Simulation summary

PBE predicts that ZrZn₃Cs₂F₁₂ [R-3m, no. 166] has a V/N of 18 A^3/atom.

rev-vdW-DF2 gives SnGeO2 [P4/nmm] (+3% uniaxial strain along [110], other dimensions held) a lowest optical-branch frequency at the BZ center (negative for an imaginary mode) of -102.2 cm-1.

PBE predicts that Zr₃NbN₄ [Cmmm, no. 65] (strained +2.25% in shear between [001] and [100]) has an average distance from each atom to its closest neighbor of 2.248 Å, a distance from zirconium to the closest atom in its first coordination shell of 2.251 Å and a longest center-to-vertex distance in the Zr coordination polyhedron of 2.308 Å.

LDA predicts that CuNi4FeS8 [F-43m] (on the lattice of CuCr4FeS8) has a DOS within ~0.4 eV of EF of 0.669 states/eV per atom, a DOS spin polarization near EF of -18.68 % and a largest on-site spin moment of 2.248 μ_B.

PBE0@PBE predicts that Ta₂ZnO₆ [C2/m, no. 12] (at 10 GPa) has a calculated Eg^dir of 6.480 eV. Experiment gives Ta2ZnO6 (Pbcn) at ambient pressure a band gap of 4.36 eV.

PBE predicts that InAl₂N₃ [Cmc2₁, no. 36] (biaxial ε∥ = -1.5%, (001) plane) (remark: without LO-TO splitting) has a highest phonon wavenumber at q = 0 (without LO–TO splitting) of 727 cm-1.

HSE06@PBE gives Ta₂O₅ [Pbam, no. 55] a calculated Eg^dir of 4.827 eV. In experiments on Ta2O5 (Amm2), the band gap is 4.0 eV (powder, diffuse reflectance).

PBE gives B2 TiRu [Pm-3m] (at 2 GPa) a V/N of 14 A^3/atom. Experimentally, TiRu (Pm-3m) at ambient pressure has a volume of 14.47 Å³/atom (diffraction).

PET-OMat-S (machine-learned potential) predicts that beta-Sn₃N₄ has a B0 of 110 GPa. Measurements on Sn3N4 (γ, spinel, Fd-3m) find a bulk modulus of 149 GPa (equation of state).

PBE gives MgRbF₃ [Pm-3m, no. 221] (remark: doubtful: it includes the strain energy of another functional's geometry) an E_f of -3.2 eV/atom.

r2SCAN predicts that ScInO₃ [R32, no. 155] (remark: doubtful: it includes the strain energy of another functional's geometry) has an E_f of -2.8 eV/atom.

PBE gives LaYAl2O6 [P4/mmm] (+0.75% shear strain between [110] and [001]) a strain energy per atom of 0.272 meV atom⁻¹ and a shear stress of 1.084 GPa.